Computed values

| formula | symmetry | case | functional | remark | result | experimental value |
|---|---|---|---|---|---|---|
| Hg4ZnS4Se | R3m | - | HSE06 | - | calculated Eg^dir 0.647 eV | - |
| brownmillerite-type Sr2In2O5 | - | uniaxial strain ∥ [100]: +1.6% | r2SCAN+D3(BJ)+SOC | - | atomic volume 16 Å³ per atom | unstrained Sr2In2O5 (Ima2): volume = 15.46 Å³/atom (diffraction) |
| boron monosulfide (BS) | Fmm2 | - | rVV10 | - | heat of formation -0.5 eV per atom | - |
| MnFe7N2 | I4/mmm | - | PBEsol | not the ground state | heat of formation -0.1 eV per atom | - |
| Ni5PdB6 | Cm | - | r2SCAN+rVV10 | - | atomic volume 9 Å³ per atom | - |
| BiCu2Sn4 | R-3m | - | r2SCAN | - | atomic volume 24 Å³ per atom | - |
| Bi2Sb4O8Se | P-1 | - | PBEsol | - | heat of formation -1.2 eV per atom | - |
| yttrium hypocarbide electride | R-3m | - | WC | - | density of states within about 0.2 eV of the Fermi energy 0.933 states/eV per atom; ⟨vF⟩ 2.137 10⁵ m/s | - |
| Ba2AuP | R3m | - | TASK | - | conduction-band effective mass 0.55 m0 | - |
| MnP-type PdSi | Pnma | - | PBEsol | without LO-TO splitting | highest Γ-point phonon frequency 383 cm^-1 | - |
| MgZn5S4Se2 | P3m1 | - | optPBE-vdW | - | conduction-band effective mass 0.16 m0 | - |
| Mg3CdSTe3 | R3m | - | rev-vdW-DF2 | - | heat of formation -0.9 eV per atom | - |
| BeZnSeTe | R3m | - | r2SCAN | - | ρ 5.100 g/cc; average nearest-neighbour interatomic distance 2.404 angstrom; length of lattice vector a 4.007 angstrom; lattice parameter c 39.47 angstrom; average nearest-neighbor distance at the 4-coordinate Be site 2.384 angstrom | - |
| CuAu-ordered GaAlN2 | P-4m2 | P = 5 GPa | HSE06 | - | calculated Eg^dir 4.376 eV | - |
| MgMoRh2 | P4/mmm | - | PBEsol | - | heat of formation -0.3 eV per atom | - |
| WAlC2 | P3m1 | - | PET-OMat-S (machine-learned potential) | - | elastic constant C44 56.21 GPa; νH 0.361; isotropic aggregate VP 5.734 km/s; S-wave velocity of the polycrystalline material 2.673 km/s; Debye temperature ΘD from the average sound velocity 383.1 K | - |